{"formula": "Ca₂N(11-20) surface", "sg": "R-3m", "case": "thickness t = 5.3 Å", "xc": "LDA", "workfunction [eV]": 2.6, "experiment": "Ca2N (R-3m): work function = 3.5 eV (photoemission)"}
{"formula": "NiAs-type PtSn", "sg": "P63/mmc", "case": "(10-10) surface, 7.1 Å film", "xc": "PBEsol", "workfunction [eV]": 4.4}
{"formula": "PdNiGe", "sg": "Pmn21", "case": "(100) surface, 3.9 Å film", "xc": "PBEsol", "workfunction [eV]": 4.8}
{"formula": "MoVO₂(10-10) surface", "sg": "P-3m1", "case": "thickness t = 4.7 Å", "xc": "PBE", "remark": "doubtful: the cells may differ in a second way, such as a distortion that only some of them made, so their differences needn't come from the stated change", "workfunction [eV]": 4.2}
{"formula": "B31 NiSi(110) surface", "case": "thickness t = 7.0 Å", "xc": "vdW-DF2", "workfunction [eV]": 4.6, "experiment": "NiSi (Pnma): work function = 4.82 eV"}
{"formula": "CoPd", "sg": "P-6m2", "case": "(11-20) surface, 5.3 Å film", "xc": "PBE", "workfunction [eV]": 4.3}
{"formula": "RuY₃(010) surface", "sg": "Pnma", "case": "thickness t = 9.1 Å", "xc": "PW91", "workfunction [eV]": 1.9}
{"formula": "β-Sn(100) surface", "case": "thickness t = 11.9 Å", "xc": "PBE", "workfunction [eV]": 4.1, "experiment": "work function = 4.4 eV ((100) face)"}
{"formula": "C54 TiGe2", "sg": "Fddd", "case": "(001) surface, 11.0 Å film", "xc": "PBEsol", "workfunction [eV]": 4.2}
{"formula": "CuAl(010) surface", "sg": "P2₁/m", "case": "thickness t = 8.1 Å", "xc": "PBE+D4", "workfunction [eV]": 4.2}
{"formula": "B2 CoFe(110) surface", "sg": "Pm-3m", "case": "thickness t = 4.0 Å", "xc": "PBEsol", "workfunction [eV]": 4.9}
{"formula": "L11 PtCu", "sg": "R-3m", "case": "(10-10) surface, 4.7 Å film", "xc": "PBE", "workfunction [eV]": 5.2}
{"formula": "Mo₃TaN₄", "case": "thin (10-10)-oriented layer, roughly 7 Å in thickness, outermost N sites occupied by As", "xc": "PBEsol", "workfunction [eV]": 5.1}
{"formula": "Ti₂ZrN₃(010) surface", "sg": "Immm", "case": "thickness t = 8.8 Å", "xc": "PBE", "workfunction [eV]": 2.6}
{"formula": "Fe3Ga", "case": "(110) film, about 8 Å thick, with Ru for the outermost Fe", "xc": "PBE", "workfunction [eV]": 4.7}
{"formula": "Co2NiSi6", "sg": "I4/mmm", "case": "(100) surface, 3.8 Å film", "xc": "LDA", "workfunction [eV]": 4.9}